As measured, unstrained ZnS (4-layer polytype, P63mc) has a volume of 19.81 Å³/atom (diffraction). We ran DFT-HSE06 on 4H-zinc sulphide (+1% uniaxial deformation along [0001]) and found that its mean atomic volume is 20.2 A^3/atom.

When diniobium carbide [Pnnm] is calculated with DFT-r2SCAN, the mean atomic volume is 14.0 A^3/atom.

When Ti$_{2}$TaZr [Fm$\bar{3}$m] is calculated with SCAN, the mean atomic volume is 18.2 A^3/atom.

We ran DFT-r2SCAN on Al$_{3}$Ga$_{2}$N$_{3}$P$_{2}$ [R3m] (at 2.5 GPa) and found that its mean atomic volume is 14.0 A^3/atom.

When ZnZr$_{2}$Sc [I$\bar{4}$m2] is calculated with DFT-HSE06, the mean atomic volume is 20.9 A^3/atom.

We ran optB88-vdW on ordered Hf$_{0.5}$Ti$_{0.5}$Se$_{2}$ [P2/m] (biaxially strained by +2% in the (100) plane) and found that its mean atomic volume is 24.8 A^3/atom.

When Ba2Zn3CdO6 [C2] is calculated with DFT-PBEsol, the mean atomic volume is 13.8 A^3/atom.

When GeSb2Se2Te2 [R-3m] is calculated with DFT-PBEsol, the mean atomic volume is 26.3 A^3/atom.

We ran SevenNet-l3i5 (machine-learned potential) on Si$_{5}$C$_{3}$SnGe [Cm] and found that its mean atomic volume is 14.4 A^3/atom.

When ZnSe (F-43m) at ambient pressure is measured, the volume is 22.76 Å³/atom (diffraction). When zinc-blende ZnSe (at 2 GPa) is calculated with DFT (LDA), the mean atomic volume is 21.0 A^3/atom.

We ran DFT-HSE06 on Li2CaCl2Br2 [Cmmm] and found that its mean atomic volume is 24.3 A^3/atom.

We ran MS-PBEl on Al$_{2}$GaN$_{3}$ [P3m1] (biaxially strained by -2% in the (0001) plane) and found that its mean atomic volume is 10.5 A^3/atom.